{"formula": "TeO2", "sg": "Fdd2", "xc": "WC", "calculated electronic band gap [eV]": 3.1, "measured": "TeO2 (amorphous): optical gap 3.79 eV (UV optical absorption)"}
{"formula": "Sn2HfS6", "sg": "P-31m", "xc": "r2SCAN+D3(BJ)", "crystal density [g/cm^3]": 4.850, "average nearest-neighbor distance ⟨d_NN⟩ [Å]": 2.566, "a-axis lattice constant [Å]": 6.343, "lattice parameter c [Å]": 5.978, "average distance from the Sn site to its 6 nearest neighbors [Å]": 2.565}
{"formula": "WMo3SSe7", "sg": "Pm", "xc": "hybrid DFT (HSE06)", "calculated electronic band gap [eV]": 1.3}
{"formula": "Rb2TeS2", "sg": "Cmc21", "xc": "DFT (r2SCAN)", "volume per atom [Å³ per atom]": 33}
{"formula": "SnZrS2Se2", "sg": "Imm2", "xc": "DFT (r2SCAN)", "hole effective mass m_h* harmonically averaged over directions [m0]": 0.369}
{"formula": "In7P2As2Sb3", "sg": "R3m", "case": "+2.4% uniaxial strain along [0001]", "xc": "PET-OMat-S (machine-learned potential)", "volume per atom [Å³ per atom]": 32}
{"formula": "TaTl2SI5", "sg": "I4mm", "xc": "optB88-vdW", "effective mass of electrons [m0]": 0.75}
{"formula": "Ga5N2AsSb2", "sg": "Cm", "xc": "DFT (PBEsol)", "lowest optical-branch frequency at the BZ center (negative for an imaginary mode) [1/cm]": 48.21}
{"formula": "Ti2Ta5Mo", "sg": "I4/mmm", "xc": "DFT (PBEsol)", "bulk resistivity at room temperature [μΩ-cm]": 29}
{"formula": "Ir5Ni", "sg": "P4/mmm", "case": "+2% biaxial strain in the (110) plane, other dimensions held", "xc": "DFT (PBEsol)", "lowest optical-branch frequency at the BZ center (negative for an imaginary mode) [1/cm]": 70.00}
{"formula": "GaO", "sg": "Immm", "xc": "MS-PBEl", "volume per atom [Å³ per atom]": 14}
{"formula": "Cd2SrBa3Sb4", "sg": "Cm", "xc": "DFT (PBEsol)", "volume per atom [Å³ per atom]": 35}
{"formula": "CdBa2H6", "sg": "Fm-3m", "xc": "DFT (r2SCAN)", "static relative permittivity": 20}
{"formula": "PbInTe", "sg": "R-3m", "xc": "hybrid DFT (HSE06)", "calculated electronic band gap [eV]": 0.0}
{"formula": "Ge3Si", "sg": "P3m1", "case": "+1% biaxial strain in the (0001) plane", "xc": "GFN1-xTB (tight binding)", "energy relative to the unstrained structure [meV atom⁻¹]": 2.234, "average in-plane stress (tensile positive) [GPa]": 1.478}
{"formula": "AlNi2Mg", "sg": "P4/mmm", "xc": "DFT (r2SCAN)", "E_f [eV/atom]": -0.4}
{"formula": "Mn", "sg": "R-3m", "case": "-1% biaxial strain in the (0001) plane", "xc": "PET-OMAD-S (machine-learned potential)", "volume per atom [Å³ per atom]": 10, "measured": "unstrained Mn (I-43m): volume 12.20 Å³/atom (diffraction)"}
{"formula": "AlRbC2O6", "sg": "R-3", "xc": "WC", "calculated electronic band gap [eV]": 4.7}
{"formula": "SnAlCuSe4", "sg": "I-4", "case": "-2% biaxial strain in the (001) plane", "xc": "hybrid DFT (HSE06)", "lowest optical-branch frequency at the BZ center (negative for an imaginary mode) [1/cm]": 65.60}
{"formula": "V2Te", "sg": "I4/mmm", "xc": "hybrid DFT (HSE06)", "calculated electronic band gap [eV]": 0.0}
{"formula": "In", "sg": "R-3m", "xc": "vdW-DF-C09", "volume per atom [Å³ per atom]": 27, "measured": "In (I4/mmm): volume 25.49 Å³/atom (diffraction)"}
{"formula": "BaRuAs", "sg": "P4/nmm", "xc": "DFT (PBEsol)", "bulk resistivity at room temperature [μΩ-cm]": 59}
{"formula": "Al5InN4P2", "sg": "P3m1", "xc": "DFT (r2SCAN)", "average DOS within approximately ±0.4 eV of the Fermi level [states/eV per atom]": 0.110}
{"formula": "Hg4MgSTe4", "sg": "Imm2", "case": "-3% uniaxial strain along [001]", "xc": "PBEsol+D3", "energy relative to the unstrained structure [meV atom⁻¹]": 1.159, "σ (uniaxial, tension positive) [GPa]": -0.396}
{"formula": "BiInS4", "sg": "P2/c", "xc": "rSCAN", "calculated electronic band gap [eV]": 0.2}
{"formula": "RuZrCl6", "sg": "P31m", "xc": "r2SCAN+rVV10", "calculated lowest direct band-gap energy E_dir [eV]": 1.850}
{"formula": "L12 ZrAl3", "sg": "Pm-3m", "xc": "hybrid DFT (HSE06)", "average DOS within approximately ±0.2 eV of the Fermi level [states/eV per atom]": 0.463, "average Fermi velocity [10⁵ m/s]": 7.238}
{"formula": "RhTi2", "sg": "I4/mmm", "case": "-3.6% biaxial strain in the (001) plane", "xc": "AM05", "remark": "without LO-TO splitting", "highest-frequency Γ mode without LO–TO splitting [1/cm]": 352}
{"formula": "Al2GaMg2", "sg": "P2/m", "xc": "vdW-DF-cx", "average DOS within approximately ±0.2 eV of the Fermi level [states/eV per atom]": 0.391}
{"formula": "CsCl-type RhMn", "xc": "hybrid DFT (HSE06)", "volume per atom [Å³ per atom]": 15, "measured": "volume 14.10 Å³/atom (diffraction)"}
{"formula": "cubic Mg2Si", "xc": "PBEsol+D3(BJ)", "remark": "doubtful: the gap is so narrow that the bands may be crossed or inverted", "calculated electronic band gap [eV]": 0.1, "measured": "band gap 0.77 eV (extrapolated to 0 K)"}
{"formula": "VAg3Te4", "sg": "P-43m", "case": "+2% biaxial strain in the (110) plane", "xc": "DFT (r2SCAN)", "energy relative to the unstrained structure [meV atom⁻¹]": 2.449, "average in-plane stress (tensile positive) [GPa]": 0.592}